Computed values

At the HISS level, Sc₆TeO₄ in C2/m, #12 shows a computed bandgap of 0.00 eV.
According to DFT-r2SCAN, Fe₂As₂N₃Br₃ in P1, #1 has a largest local spin magnetic moment μ_spin of 3.483 Bohr magnetons.
At the DFT-r2SCAN level, Hf₃C₂Sb in P6₃/mmc, #194 ((0001) biaxial strain, ε = +1.5%) shows an atomic volume of 15.9 Å3/atom.
At the HSE12 level, BaGeAs₂O₈ in C2/m, #12 ((001) biaxial strain, ε = -1.6%) shows a computed bandgap of 5.68 eV.
At the DFT-HSE06 level, FeAu₄Cu₃ in Pmmm, #47 (remark: doubtful: it relaxed to a cell whose proportions differ from the given one's by over 8%) shows a net spin moment of 0.42 μB per atom.
According to DFT-PBEsol, MnCo₂Ga₃ in P4/mmm, #123 has a net spin moment of 0.39 μB per atom.
According to MACE-MPA-0 (machine-learned potential), NbPd in P4/mmm, #123 has a formation energy per atom of -0.31 eV atom⁻¹.
At the DFT-PBEsol level, TiVO₄ in Pmc2₁, #26 ((001) biaxial strain, ε = +1.5%) shows a maximum distance from V to its first-shell neighbors of 1.961 Å and a perpendicular strain ε⊥ along the (001) normal of -0.655 %.
According to DFT-PBEsol, Sr₃C in Cmme, #67 (at 0.5 GPa) has an atomic volume of 33.4 Å3/atom.
According to PET-MAD-S 1.6 (machine-learned potential), Mg2Y3 in P4/mmm has a G_Hill of 23.07 GPa, a Hill-averaged Young's modulus of 57.89 GPa, a C11 of 56.79 GPa, a C12 of 28.45 GPa, a C13 of 33.55 GPa and a C33 of 49.64 GPa.
At the vdW-DF-cx level, TiIrCoCu in F-43m, #216 shows an electronic density of states near the Fermi level (within about 0.2 eV) of 1.169 states/eV per atom, a mean Fermi speed of 2.101 10⁵ m/s and a largest local spin magnetic moment μ_spin of 0.481 Bohr magnetons.
According to LDA (VWN), BiAsS₃ in R3m, #160 has a computed bandgap of 0.73 eV.
At the v2-sregTM level, OsGaO4 in P21/c (+1% biaxial strain in the (100) plane, other dimensions held) shows an electronic density of states near the Fermi level (within about 0.4 eV) of 0.553 states/eV per atom.
At the DFT-PBEsol level, NaTaO2 in P63/mmc shows an ε(0) of 10.4.
In the lab, unstrained NbAs (I41md) shows a = 3.453, c = 11.672 Å. In the lab, unstrained NbAs (tetragonal, I41md) shows a density of 7.93 g/cm³. According to DFT-r2SCAN, niobium arsenide (NbAs) in I4₁md, #109 (uniaxially strained by -0.75% along [110]) has a cell parameter a of 3.443 Å, a lattice parameter c of 11.83 Å, a mass density of 7.952 g/cc, a mean nearest-neighbor separation of 2.615 Å, a smallest first-neighbour distance of arsenic of 2.615 Å and a maximum distance from As to its first-shell neighbors of 2.632 Å.
At the GAM level, Si₁₃C in Imm2, #44 (remark: doubtful: the gap is so narrow that the bands may be inverted) shows an electron effective mass of 0.38 m₀.
According to DFT-PBEsol, BaSrLa₂N₂O₂ in R3m, #160 (R3m atomic arrangement with 30% mixed pairs) has an E − E(R3m order, 40% unlike pairs) of 44.34 meV/atom.
According to PET-OMAD-S (machine-learned potential), Pb₄CdTe₅ in I4/mmm, #139 has a K0 of 42 GPa.
According to r2SCAN+D3(BJ), Bi2Te3-type indium(III) telluride (at 0.5 GPa) has an electronic density of states near the Fermi level (within about 0.2 eV) of 0.220 states/eV per atom.
According to DFT-PBEsol, Sr₂RhCoN in P4/mmm, #123 has a Debye temperature ΘD from the average sound velocity of 304.4 K.
According to DFT-r2SCAN, Na2ScTiS4 in P2/m has a DOS spin polarization near EF of 99.57 % and a largest local spin magnetic moment μ_spin of 0.800 Bohr magnetons.
At the DFT-HSE06 level, SiSn in P3m1 shows a mass density of 4.505 g/cc, a mean nearest-neighbor separation of 2.536 Å, a cell parameter a of 4.242 Å, a lattice parameter c of 13.89 Å and a mean distance between the tin site and the 4 closest atoms of 2.631 Å.
According to DFT-r2SCAN, CsPdC₂N₂Br in I4/mmm, #139 (at 4 GPa) has a computed bandgap of 0.65 eV.
According to r2SCAN+D3(BJ), ZrPtSe3Te in Cm (at 1.5 GPa) has an atomic volume of 24.2 Å3/atom.